* monoclinic Sn₂Pb₂Se₂TeS [Cm, No. 8], uniaxial strain ∥ [010]: +0.8%: r²SCAN0 volume 30 Å³ per atom
* Ba4P2O [Cmce], +0.5% biaxial strain in the (001) plane: optB88-vdW volume 32 Å³ per atom
* tetragonal tantalum titanium carbide Ta₂TiC₃ [I4/mmm, No. 139]: vdW-DF2 volume 12 Å³ per atom
* Sr3CaCl8 [I4/mmm]: r²SCAN+D3(BJ)-ATM volume 27 Å³ per atom
* orthorhombic calcium cadmium copper oxide CaCdCu₄O₆ [Pmm2, No. 25], biaxial ε∥ = +1.5%, (100) plane: HSE volume 12 Å³ per atom
* hexagonal intermetallic PtPd₃ [P6̄m2, No. 187]: r²SCAN volume 15 Å³ per atom
* orthorhombic lithium rhodium oxide Li₃RhO₄ [Cmmm, No. 65], biaxial ε∥ = +2%, (010) plane: revPBE0 volume 9 Å³ per atom
* Cu, uniaxial strain ∥ [001]: +2%: AM05 volume 11 Å³ per atom [experiment: unstrained Cu (Fm-3m): volume = 11.81 Å³/atom (diffraction)]
* rhombohedral copper scandium oxide CuSc₂O [R3m, No. 160], biaxial ε∥ = -1.5%, (0001) plane: GGA-PBEsol volume 14 Å³ per atom
* Ga2Al2N3As [Cmm2]: DFT-LDA volume 13 Å³ per atom
* monoclinic ZrAg₂KCsS₄ [P2, No. 3]: r²SCAN volume 28 Å³ per atom
* hexagonal RbBrF₂ [P6₃/mmc, No. 194], biaxial ε∥ = +2%, (0001) plane: DFT-LDA volume 25 Å³ per atom
* trigonal PbGe₈Si₃ [P3m1, No. 156]: LAK volume 25 Å³ per atom
* rhombohedral magnesium beryllium zinc telluride MgBeZn₂Te₄ [R3m, No. 160], biaxial ε∥ = -0.8%, (101̄0) plane: MACE-MPA-0 (machine-learned potential) volume 29 Å³ per atom
* cubic intermetallic Nb₃Co [Fm3̄m, No. 225]: optB88-vdW volume 16 Å³ per atom
* MoV2 [Fd-3m]: mBEEF volume 14 Å³ per atom